Simulation summary

Task: estimate the r2SCAN result for TaSi2PN6 [P-1, no. 2].
Answer: density 6.27 g cm⁻³, energy relative to competing phases 109 meV per atom and E_coh 5.88 eV/atom

Task: estimate the PBE result for GaPd2 [Pnma, no. 62].
Answer: E_f -0.63 eV/atom
As measured, it has a formation enthalpy of -193.2 kJ/mol (powder, direct synthesis calorimetry).

Task: estimate the r2SCAN result for Gd3B2N4 [Immm, no. 71].
Answer: net magnetic moment μ 0.00 μ_B/atom

Task: estimate the r²SCAN+U result for Fe3CoLi2O6 [P1, no. 1].
Answer: highest magnetic moment on any atom 3.96 Bohr magnetons, magnetization 0.10 T and magnetic energy difference ΔE = E_other − EFM (lowest-energy other order) -81 meV per magnetic atom

Q: What does HSE06 give for LaKTeS [R-3m, no. 166]?
A: The calculated band gap is 1.92 eV.

Q: What does r2SCAN give for MoTiAs2 [Pmc21, no. 26]?
A: The E_f is -0.66 eV/atom.

Q: What does PBEsol, on the structure from r²SCAN+U, of the electrons alone, at long wavelengths give for LiFeI4 [P-42c]?
A: The n (PBEsol) is 2.242 and the birefringence Δn calculated with PBEsol is 0.161.

Task: estimate the PBE result for Bi2ZrCs2 [Ibam, no. 72].
Answer: atomic volume 51.0 Å³/atom

Q: What does r²SCAN+rVV10 give for YK3F6 [Fm-3m, no. 225]?
A: The density is 2.72 g cm⁻³, the energy relative to competing phases is 121 meV per atom and the E_coh is 4.76 eV/atom.

Task: estimate the HSE06 result for BaLiI3 [P21/m, no. 11].
Answer: calculated minimum vertical gap between the valence and conduction bands 4.12 eV

Task: estimate the r2SCAN result for ZnEu2H4Cl2 [C2, no. 5].
Answer: atomic volume 16.1 Å³/atom

Q: What does r2SCAN give for OsBiBa2O6 [R-3, no. 148]?
A: The density is 8.31 g cm⁻³, the energy relative to competing phases is -10 meV per atom and the E_coh is 5.20 eV/atom.

Task: estimate the r2SCAN result for Ni2AsSe [P-6m2, no. 187].
Answer: atomic volume 14.7 Å³/atom

Task: estimate the r²SCAN+rVV10 result for LaNaCs2I6 [Fm-3m, no. 225].
Answer: density 4.19 g cm⁻³, energy relative to competing phases 27 meV per atom and E_coh 3.27 eV/atom
In the lab, LaNaCs2I6 (elpasolite) shows a density of 4.2 g/cm³ (approximate value, Ce-doped).

Q: What does r²SCAN+D4 give for NbSiSeBr7 [C2, no. 5]?
A: The calculated band gap is 1.78 eV.

Q: What does r2SCAN give for AuIrLa2 [Pmc21, no. 26]?
A: The atomic volume is 26.0 Å³/atom.